Calculated properties

Hf3Zr3Al6C10 (space group P3m1) was studied in PBE, where its density of electronic states g(E) within roughly 0.4 eV on either side of the Fermi level equals 0.090 states/eV per atom. Experiment gives unstrained CdS (F-43m) a volume of 24.81 Å³/atom (diffraction). CdS (cadmium sulfide) (space group P6₃/mmc, hexagonal) (+2% (112̄0) biaxial strain) was studied in PBE, where its average volume per atom equals 21 A^3/atom. In experiments on GaAs (P63mc), the highest zone-centre phonon is 267 cm⁻¹ (nanostructure, Raman scattering at room temperature). wurtzite GaAs (space group P6₃mc, hexagonal) was studied in r²SCAN+D3(BJ)-ATM (remark: without LO-TO splitting), where its maximum zone-center phonon frequency (no LO-TO splitting) equals 270 cm^-1. Within rigid-ion Morse (force field), cubic perovskite SrSnO₃ (-1% uniaxial strain parallel to [111]) is found to have an energy difference ΔE with respect to the unstrained lattice of 0.945 meV/atom and an applied uniaxial stress (σ > 0 for tension) of -2.252 GPa. MnVN₂ (manganese vanadium nitride) (space group R3̄m, rhombohedral) (-2% uniaxial strain parallel to [112̄0]) was studied in PBE, where its average volume per atom equals 9 A^3/atom. Within r²SCAN+rVV10, sulvanite-type Cu₃TaS₄ (space group P4̄3m, cubic) is found to have an average volume per atom of 20 A^3/atom. Within PBEsol, CdZnS2 (space group P3m1) (+3% biaxial strain in the (11-20) plane) is found to have an effective mass of electrons of 0.13 m_0. Within rev-vdW-DF2, the Co-Au-Bi compound CoAuBi₄ (space group C2/m, monoclinic) is found to have a formation energy from the elements of 0.1 eV atom⁻¹. AlInPAs (space group R3m, rhombohedral) was studied in HSEsol, where its theoretical smallest valence-to-conduction band gap at the same k-point equals 1.742 eV. Within r²SCAN+rVV10, Ga₂S₂Te (space group I4₁md, tetragonal) (-3.6% (001) biaxial strain) is found to have a theoretical band gap of 2.1 eV. Within PBE, GeSn5N8 (space group I-4) (remark: doubtful: the gap is so narrow that the bands may be inverted) is found to have a hole effective mass (harmonic mean over directions) of 1.698 m_0. Hg₃Sb₂ (mercury antimonide) (space group Pn3̄m, cubic) was studied in r2SCAN, where its average volume per atom equals 32 A^3/atom. Within MACE-MPA-0 (machine-learned potential), IrCo₃Si₄ (iridium cobalt silicide) (space group R3, rhombohedral) is found to have a G_VRH of 115.3 GPa, an E_VRH of 300.2 GPa, a C11 of 396.8 GPa, a C12 of 165.7 GPa, a C13 of 176.5 GPa and a C33 of 435.8 GPa. When HgF2 (Fm-3m) is measured, the bulk modulus is 94.4 GPa (powder, high-pressure X-ray diffraction). Within r2SCAN, fluorite-type HgF₂ is found to have a K_0 of 106 GPa. GdNi5 (space group P6/mmm) (+3% uniaxial strain along [11-20], other dimensions held) was studied in PBEsol, where its density of electronic states g(E) within roughly 0.2 eV on either side of the Fermi level equals 1.140 states/eV per atom, its near-E_F spin polarization equals -15.69 %, its largest on-site spin moment equals 6.871 μ_B, its energy difference ΔE with respect to the unstrained lattice equals 8.863 meV/atom and its applied uniaxial stress (σ > 0 for tension) equals 6.936 GPa. ScTaO₄ (scandium tantalum oxide) (space group P4̄m2, tetragonal) was studied in HSE06, where its theoretical band gap equals 4.1 eV. Within PBE, the Hf-Mn-W compound HfMnW (space group Imma, orthorhombic) is found to have a total magnetic moment per atom of 0.2 μB/atom. Experiment gives BaTiO3 (P4mm) a Young's modulus of 118 GPa (ceramic), a Poisson's ratio of 0.325 (298 K) and a longitudinal speed of sound of 5.5 km/s. Experiment gives BaTiO3 (tetragonal, P4mm) a shear modulus of 67 GPa (293 K, polycrystal average from single-crystal data). Within PBEsol, rhombohedral BaTiO₃ is found to have a G_VRH of 59.79 GPa, an E_VRH of 154.4 GPa, an energy difference ΔE with respect to the Amm2 phase of -0.27 meV/atom, a Hill-averaged Poisson ratio of 0.291 and a speed of sound (longitudinal, polycrystalline) of 5.768 km/s. the V-Ni compound V₃Ni (space group Pm3̄n, cubic) (lattice fixed to that of V₃Pt) was studied in PBE, where its density of electronic states g(E) within roughly 0.2 eV on either side of the Fermi level equals 1.470 states/eV per atom and its largest on-site spin moment equals 0.000 μ_B. Within SevenNet-0 (machine-learned potential), NiGeAs (space group F4̄3m, cubic) (remark: without LO-TO splitting) is found to have a maximum zone-center phonon frequency (no LO-TO splitting) of 169 cm^-1. Within HSE06@PBE, AlB₃P₄ (space group Pmm2, orthorhombic) is found to have a theoretical band gap of 1.3 eV. Cs₂YAgF₆ (cesium yttrium silver fluoride) (space group Fm3̄m, cubic) (+4.5% biaxial strain parallel to (110), zero out-of-plane strain) was studied in PBE, where its effective mass of electrons equals 0.63 m_0. Pb₃Hf₂SnO₉ (lead hafnium tin oxide) (space group P4/mmm, tetragonal) was studied in r2SCAN, where its formation energy from the elements equals -2.4 eV atom⁻¹. Al₈C₃Ge₃ (space group C2/m, monoclinic) was studied in PBEsol, where its average volume per atom equals 16 A^3/atom. Within rev-vdW-DF2, MnFeP₂S₆ (space group C2, monoclinic) (+1.5% uniaxial strain parallel to [010]) is found to have a maximum distance from S to its first-shell neighbors of 2.057 Å and a mean ε_trans of -0.306 %. Within GFN1-xTB (tight binding), Si₄CGe₃ (space group Amm2, orthorhombic) (+1.5% uniaxial strain parallel to [100]) is found to have a density of electronic states g(E) within roughly 0.2 eV on either side of the Fermi level of 0.152 states/eV per atom, an energy difference ΔE with respect to the unstrained lattice of 1.192 meV/atom and an applied uniaxial stress (σ > 0 for tension) of 1.318 GPa. Within r2SCAN, MgCd₂ZnS₄ (magnesium cadmium zinc sulfide) (space group P3m1, trigonal) (-1% uniaxial strain parallel to [11̄00]) is found to have a hole effective mass (harmonic mean over directions) of 0.537 m_0, an energy difference ΔE with respect to the unstrained lattice of 0.462 meV/atom and an applied uniaxial stress (σ > 0 for tension) of -0.559 GPa. hexagonal HgO (+0.75% (0001) biaxial strain) was studied in GW (G0W0@PBE), where its theoretical smallest valence-to-conduction band gap at the same k-point equals 2.268 eV. CoPd2Ni3 (space group C2) (-3% uniaxial strain along [001]) was studied in MACE-MPA-0 (machine-learned potential) (remark: doubtful), where its energy difference ΔE with respect to the unstrained lattice equals -24.96 meV/atom and its applied uniaxial stress (σ > 0 for tension) equals 2.406 GPa. MgSbF₅ (space group P2₁/c, monoclinic) was studied in PBE, where its average volume per atom equals 14 A^3/atom. Within PBE, HfNbN₂ (hafnium niobium nitride) (space group P6̄m2, hexagonal) (lattice fixed to that of HfMoN₂) is found to have a density of electronic states g(E) within roughly 0.2 eV on either side of the Fermi level of 0.489 states/eV per atom and a Fermi velocity averaged over the Fermi surface of 5.484 10⁵ m/s. Ba₃ZnP₂S (space group P4/mmm, tetragonal) was studied in PET-MAD-S 1.6 (machine-learned potential), where its G_VRH equals 16.45 GPa, its E_VRH equals 43.09 GPa, its C11 equals 66.75 GPa, its C12 equals 33.53 GPa, its C13 equals 11.48 GPa and its C33 equals 92.37 GPa.